{"formula": "trigonal SrGaGeH(01-12) surface", "sg": "P3m1", "xc": "r2SCAN+rVV10", "remark": "may be polar", "surface energy per unit area [J/m2]": 1.04}
{"formula": "tetragonal CeMg2Ge2(001) surface", "sg": "P4/mmm", "xc": "r²SCAN", "surface energy per unit area [J/m2]": 1.11}
{"formula": "trigonal SrAlSiH(01-12) surface", "sg": "P3m1", "xc": "r2SCAN+rVV10", "remark": "may be polar", "surface energy per unit area [J/m2]": 1.10}
{"formula": "tetragonal La2SbSe(001) surface", "sg": "P4/mmm", "xc": "r2SCAN+rVV10", "surface energy per unit area [J/m2]": 0.71}
{"formula": "cubic RuSi31", "sg": "I-43m", "xc": "r²SCAN", "elastic shear modulus [GPa]": 66, "tensile modulus [GPa]": 161}
{"formula": "tetragonal Mo2B", "sg": "I4/mcm", "xc": "r2SCAN+rVV10", "atomic volume [Å³/atom]": 12.1, "experimental value": "volume = 12.15 Å³/atom (diffraction)"}
{"formula": "Sr2CuO2Cl", "sg": "R-3m", "xc": "HSE", "calculated minimum direct energy gap [eV]": 4.28}
{"formula": "LiRhIn2", "sg": "Fm-3m", "xc": "r2SCAN+rVV10", "density [g/cm^3]": 8.46, "energy above the lowest-energy combination of other phases [meV/atom]": -26, "cohesive energy per atom [eV/atom]": 3.68, "DOS(EF) [per eV per atom]": 0.34}
{"formula": "tetragonal BaIr2Ge2(001) surface", "sg": "I4/mmm", "case": "alternative termination", "xc": "r2SCAN+rVV10", "surface energy per unit area [J/m2]": 1.14}
{"formula": "Zn16S15F", "sg": "I-43m", "xc": "r²SCAN", "atomic volume [Å³/atom]": 19.4}
{"formula": "trigonal SrGaSiH(0001) surface", "sg": "P3m1", "xc": "r2SCAN+rVV10", "remark": "may be polar", "surface energy per unit area [J/m2]": 0.82}
{"formula": "hP12-WB2", "sg": "P63/mmc", "case": "(10-13) surface", "xc": "r2SCAN+rVV10", "surface energy per unit area [J/m2]": 2.84}
{"formula": "cubic Au2HfAl(211) surface", "sg": "Fm-3m", "xc": "r2SCAN+rVV10", "surface energy per unit area [J/m2]": 1.62}
{"formula": "M'-yttrium tantalate", "sg": "P2/c", "xc": "r²SCAN", "calculated minimum direct energy gap [eV]": 4.97, "experimental value": "YTaO4 (C2/c): band gap = 5.0 eV (transmittance)"}
{"formula": "trigonal BaGaGeH", "sg": "P3m1", "xc": "HSE", "calculated Eg [eV]": 0.95}
{"formula": "orthorhombic Ca2MgIr2", "sg": "Immm", "case": "treated as non-magnetic", "xc": "r²SCAN", "formation energy from the elements [eV/atom]": -0.42}
{"formula": "orthorhombic YTa3O9", "sg": "Pmc21", "case": "neutral V_O, oxygen-rich environment", "xc": "r²SCAN", "formation energy [eV]": 6.36}
{"formula": "cubic GeSi31", "sg": "I-43m", "xc": "r²SCAN", "atomic volume [Å³/atom]": 20.2}
{"formula": "cubic Ga27As26P", "sg": "F-43m", "xc": "r²SCAN", "calculated Eg [eV]": 1.01}
{"formula": "AlB2-type TaB2", "sg": "P6/mmm", "xc": "r2SCAN+rVV10", "magnetization M [Bohr magnetons per atom]": 0.00}
{"formula": "cubic Si31Bi(211) surface", "sg": "I-43m", "xc": "r²SCAN", "surface energy per unit area [J/m2]": 1.37}
{"formula": "high-temperature monoclinic bismuth phosphate", "xc": "r²SCAN", "density [g/cm^3]": 6.19, "energy above the lowest-energy combination of other phases [meV/atom]": -90, "cohesive energy per atom [eV/atom]": 4.93, "experimental value": "density = 6.323 g/cm³"}
{"formula": "rhombohedral Ba2AuO2Br(10-14) surface", "sg": "R-3m", "xc": "r2SCAN+rVV10", "ionization potential [eV]": 4.13}
{"formula": "zinc-blende indium phosphide(100) surface", "xc": "r2SCAN+rVV10", "surface energy per unit area [J/m2]": 1.09, "experimental value": "InP (F-43m): surface energy = 0.86 J/m² (single crystal, (110) face, indentation bend fracture)"}